Calculated properties

r2SCAN meta-GGA run on CuGaCl4 (I-4), biaxially strained by -2% in the (001) plane finished: computed direct band gap = 2.414 eV
HSEsol run on InGa2P3 (I-4m2), biaxially strained by -1.5% in the (001) plane finished: computed direct band gap = 2.065 eV
AM05 run on silver hexafluorotitanate (Ag2TiF6) (P-31m) finished: computed direct band gap = 2.704 eV
HSE06 hybrid DFT run on InMoO4F (C2/m), P = 6 GPa finished: computed direct band gap = 5.289 eV
MGGAC run on AlB7N8 (P3m1) finished: computed direct band gap = 5.443 eV
r2SCAN meta-GGA run on InAlPAs (Pmm2), under uniaxial strain of +1.5% in the [001] direction finished: computed direct band gap = 1.292 eV
HSE06 hybrid DFT run on CuGaSnSe4 (I-4), on the lattice of CuAlSnSe4 finished: computed direct band gap = 1.585 eV
SCAN0 run on Y2ScInN4 (P4mm), +1% biaxial strain in the (001) plane finished: computed direct band gap = 2.477 eV
SCAN0 run on Al3PAs2 (Pmm2) finished: computed direct band gap = 2.930 eV
r2SCAN0 run on MgCd2Be2Te5 (I-4m2), +2.25% shear strain between [001] and [110] finished: computed direct band gap = 3.384 eV
HSE06 hybrid DFT run on RbHgBiF6 (P312) finished: computed direct band gap = 4.976 eV
DFT (PBEsol) run on CaZr2TeO8 (Cmmm), biaxially strained by +1.5% in the (001) plane finished: computed direct band gap = 2.291 eV
HSE06 hybrid DFT run on Ge2STe (Cm) finished: computed direct band gap = 1.076 eV
DFT (PBEsol) run on Mg5ZnS2Te4 (P3m1), biaxially strained by +1.2% in the (0001) plane finished: computed direct band gap = 1.610 eV
optB88-vdW run on cadmium monosulfide (CdS) (P63mc), P = 6 GPa finished: computed direct band gap = 1.229 eV [expt.: CdS (cubic, F-43m) at ambient pressure: band gap = 2.5 eV (direct)]
SCAN0 run on YCuSe2 (C2/m), at the lattice parameters of ScCuSe2 finished: computed direct band gap = 2.542 eV
DFT-LDA run on MgCdSeTe (R3m), at the lattice parameters of MgZnSeTe finished: computed direct band gap = 0.920 eV
HSE06 hybrid DFT run on B4P2AsSb (Amm2), at 2.5 GPa finished: computed direct band gap = 1.400 eV
HSE06 hybrid DFT run on MgCd2HgS4 (Amm2) finished: computed direct band gap = 1.905 eV
DFT (PBEsol) run on ScAlN2 (P4/mmm) finished: computed direct band gap = 0.602 eV
HSE06 hybrid DFT run on Ag3AuSe2 (R32), at the lattice parameters of Ag3AuS2 finished: computed direct band gap = 2.138 eV [expt.: unstrained Ag3AuSe2 (I4132): band gap = 0.9 eV (powder, diffuse reflectance)]
HSEsol run on Mg5Se2Te3 (I-4m2), under uniaxial strain of -0.8% in the [001] direction finished: computed direct band gap = 2.946 eV
WC run on aluminium nitride (AlN) (F-43m), under uniaxial strain of -1.5% in the [111] direction finished: computed direct band gap = 4.124 eV [expt.: AlN (F-43m): smallest direct gap = 5.93 eV (film, spectroscopic ellipsometry)]
HSE06 hybrid DFT run on Sn2Te5 (C2/m) finished: computed direct band gap = 1.121 eV
HSE06 hybrid DFT run on GaAl3N4 (C2/m), biaxially strained by -2% in the (001) plane finished: computed direct band gap = 5.482 eV [expt.: GaAl3N4 (alloy, P63mc): band gap = 5.2 eV (film, doped, 295 K, photoluminescence)]
r2SCAN meta-GGA run on AlGa3TiO8 (Cm), P = 10 GPa finished: computed direct band gap = 3.196 eV
rVV10+U run on monoclinic copper germanium sulphide (Cc), biaxially strained by +1.5% in the (010) plane finished: computed direct band gap = 0.596 eV [expt.: unstrained Cu2GeS3 (Cc): band gap = 1.65 eV (powder, 295 K, quantum-efficiency edge)]
HSE06+D3(BJ) run on Tl2O2ClI (Pmm2) finished: computed direct band gap = 0.931 eV
HSE06 hybrid DFT run on Mg2Cd2HgTe5 (R3m), biaxially strained by -1.2% in the (0001) plane finished: computed direct band gap = 1.327 eV, strain energy per atom = 2.284 meV atom⁻¹, average of the two in-plane principal stresses (tension taken as positive) = -0.887 GPa
GW (G0W0@HSE06) run on half-Heusler YPdSb finished: computed direct band gap = 1.513 eV
r2SCAN meta-GGA run on PbMg4Te2Se3 (Cm) finished: computed direct band gap = 2.456 eV
sX-LDA run on Si7C (I-42m), P = 7.5 GPa finished: computed direct band gap = 0.565 eV